When Mo₃Fe₄O₁₃ (P1) is calculated with r2SCAN+U, the ΔHf is -1.7 eV per atom.
When perovskite-type Rh₃YB (Pm3̄m) is calculated with PBE, the cell volume per atom is 15 Å³ per atom. Experimentally, Rh3YB (Pm-3m) has a volume of 14.44 Å³/atom (diffraction).
When MnCs₂Cl₄F₂ (I4/mmm) is calculated with r2SCAN+rVV10, the theoretical E_gap is 1.5 eV.
We ran r²SCAN on CuInSiS4 (I-4) and found that its modulus of rigidity is 24 GPa and its Young's modulus of elasticity is 61 GPa.
We ran PBE0 on Al₂BeO₄ (R3m) and found that its cell volume per atom is 8 Å³ per atom. In experiments on Al2BeO4 (Pnma), the volume is 8.14 Å³/atom (diffraction).
When Sr(O2)2 (Immm) is calculated with r²SCAN, the volumetric mass density is 3.60 g/cc, the ΔE vs. competing phases is 159 meV per atom, the cohesive energy per atom is 3.74 eV per atom and the density of states at the Fermi level is 0.36 per eV per atom.
When NaSi₂BO₆ (C2) is calculated with r²SCAN, the cell volume per atom is 12 Å³ per atom.
We ran PBE on Rh₂Ti₇B₁₀ (Cmmm) and found that its ΔHf is -1.0 eV per atom.
We ran r²SCAN on InMg₄Ca₅ (R3̄m) and found that its volumetric mass density is 2.25 g/cc, its ΔE vs. competing phases is 39 meV per atom, its cohesive energy per atom is 2.16 eV per atom and its density of states at the Fermi level is 0.62 per eV per atom.
We ran r2SCAN+rVV10 on Lu₂TeO₆ (P4₂/mnm) and found that its cell volume per atom is 13 Å³ per atom.
We ran r2SCAN+U on MgCaO₂ (P2₁/m) (no spin) and found that its ΔHf is -3.1 eV per atom.
We ran r²SCAN on BiMnBaAs (I4/mmm) and found that its volumetric mass density is 6.76 g/cc, its ΔE vs. competing phases is 43 meV per atom, its cohesive energy per atom is 3.48 eV per atom and its density of states at the Fermi level is 0.06 per eV per atom.
We ran r²SCAN on Co₃Fe₂ (R3̄m) and found that its cell volume per atom is 11 Å³ per atom.
We ran r2SCAN+U on Li3Ni2RuO6 (C2/m) and found that its volumetric mass density is 5.14 g/cc and its ΔE vs. competing phases is -1 meV per atom.
When CoF₄ (I4/m) is calculated with r2SCAN+U, the maximum local magnetic moment is 3.23 μB, the volume magnetization μ0M is 0.00 T and the energy of the lowest non-ferromagnetic order relative to the ferromagnetic state is -171 meV per magnetic atom.
We ran r2SCAN+U on Co₂K₅F₁₂ (P1̄) (remark: the magnetic order is undecided) and found that its magnetic moment is 0.1 μ_B/atom.